Calculated properties

At the r2SCAN meta-GGA level, Ag₄In₃Sn [No. 25] shows a theoretical band gap with spin-orbit coupling of 0.00 eV. According to r2SCAN meta-GGA, Y₂Pt₄AgGa₃ [No. 115] has a theoretical band gap with spin-orbit coupling of 0.00 eV. At the HSE06 hybrid DFT level, SrPtTe [No. 194] shows a theoretical band gap with spin-orbit coupling of 0.00 eV. At the r2SCAN+rVV10 level, Sn3SbAs2 [Fmm2] shows a theoretical band gap with spin-orbit coupling of 0.00 eV. According to r2SCAN meta-GGA, Cu₅Au₆Ga [No. 71] has a theoretical band gap with spin-orbit coupling of 0.00 eV. At the r2SCAN meta-GGA level, Ba₈IrPt₂ [No. 12] shows a theoretical band gap with spin-orbit coupling of 0.00 eV. According to r2SCAN meta-GGA, Pd₆AgAu [No. 123] has a theoretical band gap with spin-orbit coupling of 0.00 eV. According to r2SCAN meta-GGA, Mg₂Ag₂Bi [No. 127] has a theoretical band gap with spin-orbit coupling of 0.00 eV. At the HSE06 hybrid DFT level, HgAsP [No. 2] shows a theoretical band gap with spin-orbit coupling of 0.00 eV. At the HSE06 hybrid DFT level, Sr₂La₂MgTi₃O₁₂ [No. 1] shows a theoretical band gap with spin-orbit coupling of 3.66 eV. According to r2SCAN meta-GGA, La2HfPt3Ge4 [P-4m2] has a theoretical band gap with spin-orbit coupling of 0.00 eV. According to r2SCAN meta-GGA, Zr₃TiSn₂ [No. 72] has a theoretical band gap with spin-orbit coupling of 0.00 eV. At the HSE06 hybrid DFT level, Hf6IrN4 [Cmcm] shows a theoretical band gap with spin-orbit coupling of 0.00 eV. According to r2SCAN meta-GGA, Sc₃IrZn [No. 63] has a theoretical band gap with spin-orbit coupling of 0.00 eV. At the r2SCAN+rVV10 level, AuSnGeAs [No. 160] shows a theoretical band gap with spin-orbit coupling of 0.00 eV. At the HSE06 hybrid DFT level, Ni3InN [Pm-3m] shows a theoretical band gap with spin-orbit coupling of 0.00 eV. Experiment gives YPtSb (F-43m) a band gap of 0.16 eV (high-temperature resistivity). At the r2SCAN meta-GGA level, yttrium platinum antimonide (YPtSb) [No. 62] shows a theoretical band gap with spin-orbit coupling of 0.00 eV. According to r2SCAN meta-GGA, SrPdSn [P-62m] has a theoretical band gap with spin-orbit coupling of 0.00 eV. At the r2SCAN meta-GGA level, FeRh₃Ir₄ [No. 12] shows a theoretical band gap with spin-orbit coupling of 0.00 eV. According to r2SCAN meta-GGA, Y₂Pd₂Sn [No. 15] has a theoretical band gap with spin-orbit coupling of 0.00 eV. At the r2SCAN meta-GGA level, MgRhIrSn [No. 216] shows a theoretical band gap with spin-orbit coupling of 0.00 eV. At the HSE06 hybrid DFT level, ThGeSe [I4/mmm] shows a theoretical band gap with spin-orbit coupling of 0.00 eV. According to r2SCAN meta-GGA, LiScMgPt [No. 216] has a theoretical band gap with spin-orbit coupling of 0.00 eV. At the r2SCAN meta-GGA level, HfZrPd₄Al₂ [No. 187] shows a theoretical band gap with spin-orbit coupling of 0.00 eV. At the r2SCAN meta-GGA level, PbBiMnO6 [P-31c] shows a theoretical band gap with spin-orbit coupling of 0.00 eV. According to r2SCAN meta-GGA, La₂AuGa [No. 123] has a theoretical band gap with spin-orbit coupling of 0.00 eV. According to r2SCAN meta-GGA, La2AuAl2 [C2/m] has a theoretical band gap with spin-orbit coupling of 0.00 eV. According to HSE06 hybrid DFT, ScAuSi [No. 62] has a theoretical band gap with spin-orbit coupling of 0.00 eV. According to r2SCAN meta-GGA, La2Pd2Sn [Immm] has a theoretical band gap with spin-orbit coupling of 0.00 eV. At the r2SCAN meta-GGA level, Sc₆GeTe₂Se₃ [No. 12] shows a theoretical band gap with spin-orbit coupling of 0.00 eV. According to r2SCAN meta-GGA, BaNi₂Sn₂ [No. 129] has a theoretical band gap with spin-orbit coupling of 0.00 eV. According to HSE06 hybrid DFT, Au₃In₂Sb [No. 71] has a theoretical band gap with spin-orbit coupling of 0.00 eV.